Simulation summary

When ZnIn2Se4 in I-4 (+1% biaxial strain in the (001) plane) is calculated with GGA-PBE (remark: without LO-TO splitting), the highest phonon wavenumber at q = 0 (without LO–TO splitting) is 198 cm-1.

When InGaPSb in Pmm2 (-1.6% biaxial strain in the (010) plane) is calculated with GGA-PBEsol, the distance from antimony to the furthest atom in its first coordination sphere is 2.739 angstrom and the out-of-plane strain ε<sub>⊥</sub> for the (010) orientation is 1.090 %.

We ran HSEsol on Y2SiGeO7 in Cm (-1% uniaxial strain along [010]) and found that its computed bandgap is 6.17 eV.

When a sheet of In<sub>8</sub>Te<sub>2</sub>Se<sub>5</sub>S is calculated with GGA-PBEsol, the lattice constant a is 4.044 angstrom, the unit-cell parameter b is 13.95 angstrom, the avg. NN distance r<sub>NN</sub> is 2.638 angstrom and the height difference Δz between the highest and lowest atoms is 5.679 angstrom.

We ran LDA on PtNiSi<sub>2</sub> in P4mm and found that its lattice constant a is 3.253 angstrom, its lattice parameter c is 4.824 angstrom, its ρ<sub>calc</sub> is 10.08 g/cm^3 and its avg. NN distance r<sub>NN</sub> is 2.337 angstrom.

We ran GGA-PBEsol on Al<sub>4</sub>PSb<sub>2</sub>As in Pm and found that its effective mass of electrons is 0.34 mₑ.

We ran GGA-PBEsol on Bi<sub>2</sub>ScFeO<sub>6</sub> in R3 and found that its maximum local spin moment is 3.876 Bohr magnetons.

We ran PET-OMat-S (machine-learned potential) on T2-MgAl<sub>2</sub>C<sub>2</sub> in P-3m1 and found that its volume per atom is 11.5 Å³ per atom. In experiments on it, the volume is 11.49 Å³/atom (298 K, diffraction).